compound; symmetry; system; method; remark; result; measured
NaCl; -; slab cut parallel to the (001) plane, thickness ≈ 14 Å, K substituted for the outermost Na; PBE; -; VBM depth below vacuum 5.54 eV; -
SnPtS₄; -; freestanding sheet; PBE; -; reciprocal of the direction-averaged inverse hole effective mass 0.462 m₀; -
Ga₃Al₃N₃As₂P; P31m; silicon dopant on a gallium site (3-fold site), 1 out of 9; PBEsol; -; density of states N(E) averaged over approximately EF ± 0.4 eV 0.157 states/eV per atom; -
Nb; -; slab cut parallel to the (111) plane, thickness ≈ 10 Å, W substituted for the outermost Nb; PBE; -; work function Φ 4.21 eV; -
fluorite-type PtSn₂; -; neutral tin on the platinum site, cell size N_atoms = 24; PBE; -; "average outward displacement of the defect's nearest neighbors 0.154 Å; maximum change in position of a host atom 0.154 Å"; -
Ruddlesden-Popper Ba₂PbO₄; -; -; PBE; -; "unit-cell parameter a 4.384 Å; c-axis lattice parameter 13.36 Å"; a = 4.305, c = 13.273 Å
B₂Te₅; I4/m; germanium dopant on a boron site, 1 out of 8; PBE+rVV10L; doubtful; "net magnetic moment of the simulation cell (spin only) 0.177 μ_B; highest spin moment of any atom 0.015 μ_B"; -
B2 ScAl; -; tungsten dopant on a scandium site, 1 out of 16; PBEsol; -; ΔE_sub 2.09 eV; -
(100)-oriented ZrTa₂Ga₉ surface; C2/m; thickness t = 6.9 Å; PBEsol; -; work function Φ 4.35 eV; -
(11-20)-oriented Sn₃CGe₂ surface; P3m1; thickness t = 6.1 Å; PET-OMat-S (machine-learned potential); -; surface energy σ 0.29 J m-2; -
Mg3CdZn2O6; P3m1; neutral Zn-on-Mg antisite (site 2 of 3), 36-atom cell; r²SCAN; -; "average outward displacement of the defect's nearest neighbors 0.012 Å; maximum change in position of a host atom 0.014 Å"; -
wurtzite GaN; P63mc; (10-10) surface, 8.4 Å film; optB88-vdW; -; VBM depth below vacuum 5.80 eV; "GaN (P63mc): ionisation energy = 7.5 eV (p-type; sum of electron affinity and band gap)"
(10-10)-oriented hexagonal close-packed Zn surface; -; thickness t = 11.4 Å; RPBE; -; density of states N(E) averaged over approximately EF ± 0.4 eV 0.283 states/eV per atom; -
GaAl2N3; Cm; -; HSE06@PBE; -; "computed width of the largest electronic gap close to EF 4.683 eV; computed occupied-unoccupied gap 4.683 eV"; GaAl2N3 (alloy, P63mc): band gap = 4.87 eV (film, optical transmittance and reflectance)
MgCd3O4; Amm2; -; SCAN; -; reciprocal of the direction-averaged inverse hole effective mass 0.441 m₀; -
(100)-oriented Ga₂AlAsSb₂ surface; Imm2; thickness t = 4.3 Å; SCAN; doubtful: it includes the strain energy of another functional's geometry; surface energy σ 0.54 J m-2; -